Calculated properties

SevenNet-l3i5 (machine-learned potential) gives orthorhombic Cu₂GeSe₃ [Imm2] an atomic volume of 22.3 Å^3/atom. As measured, Cu2GeSe3 (Cc) has a volume of 21.48 Å³/atom (293 K, diffraction).
HSE06@PBE predicts that Ba₃ZrSn₂O₉ [P4/mmm] (+1% strain along [001], no Poisson relaxation) has a calculated energy gap of 2.95 eV.
PBE+D3(BJ) predicts that w-BN has a calculated energy gap of 5.20 eV. As measured, BN (h-BN, P63/mmc) has a band gap of 5.9 eV (approximate).
PET-OMat-S (machine-learned potential) predicts that Ge₂SbAlTe₅ [P3m1] (remark: doubtful: it includes the strain energy of another functional's geometry) has a formation energy of -0.17 eV per atom.
DFT-PBEsol gives PbSrHfNbO6 [F-43m] a formation energy of -2.70 eV per atom.
DFT-PBEsol predicts that PdAgCu₂ [P4/mmm] has an electronic DOS in a window of about ±0.2 eV centered on the Fermi energy of 0.289 states/eV per atom and a mean magnitude of the group velocity on the Fermi surface of 8.255 10⁵ m/s.
EAM (force field) predicts that Fe₃Co₂ [P4/mmm] has an atomic volume of 11.4 Å^3/atom.
DFT-PBEsol gives InTaC2 [P63mc] (remark: doubtful) a static k value of 20.9.